{"formula": "SiC", "sg": "I212121", "case": "under 15 GPa", "xc": "GGA-PBEsol", "volume [Å³ per atom]": 10.1, "measured": "SiC (R3m) at ambient pressure: volume = 10.33 Å³/atom (diffraction)"}
{"formula": "ordered CaHf0.5Zr0.5Sb0.5P1.5", "sg": "Pm", "case": "under 2 GPa", "xc": "HSE", "volume [Å³ per atom]": 22.1}
{"formula": "Ti6Al3CN2", "sg": "C2/m", "xc": "AM05", "volume [Å³ per atom]": 13.2}
{"formula": "HfZr2S2Se4", "sg": "P3m1", "case": "ε_biax = -1.5% in the (0001) plane", "xc": "rVV10", "volume [Å³ per atom]": 24.4}
{"formula": "Y2AsN", "sg": "P4/mmm", "case": "at 2.5 GPa", "xc": "vdW-DF3-opt2", "volume [Å³ per atom]": 19.2}
{"formula": "Sb4O2S2TeSe", "sg": "Cm", "case": "-1% strain applied along the [010] axis", "xc": "PET-OMat-S+D3(BJ) (machine-learned potential)", "volume [Å³ per atom]": 22.8}
{"formula": "CsBaAs", "sg": "P4/nmm", "xc": "r²SCAN", "volume [Å³ per atom]": 45.8}
{"formula": "Zr3Ge3Ta2C2", "sg": "Fmmm", "xc": "HSE", "volume [Å³ per atom]": 16.5}
{"formula": "MoRu2Zn", "sg": "Fm-3m", "case": "under 10 GPa", "xc": "HISS", "volume [Å³ per atom]": 13.3}
{"formula": "Cd6S5Se", "sg": "P31m", "xc": "r2SCAN+D3(BJ)", "volume [Å³ per atom]": 25.5}
{"formula": "ZrTiGe", "sg": "P4/nmm", "xc": "r²SCAN", "volume [Å³ per atom]": 18.1}
{"formula": "ordered Sn0.3Si0.7", "sg": "Imm2", "xc": "HSE", "volume [Å³ per atom]": 24.0}
{"formula": "ordered Zr0.5Ti0.5SiO4", "sg": "I-4m2", "xc": "WC", "volume [Å³ per atom]": 10.4}
{"formula": "ordered Ga0.2Al0.8N", "sg": "I-4", "xc": "HISS", "volume [Å³ per atom]": 10.4}
{"formula": "Cu6TaVTe8", "sg": "P-4m2", "xc": "HSE", "volume [Å³ per atom]": 26.9}
{"formula": "L12 Ni3Si", "xc": "r²SCAN", "volume [Å³ per atom]": 10.4}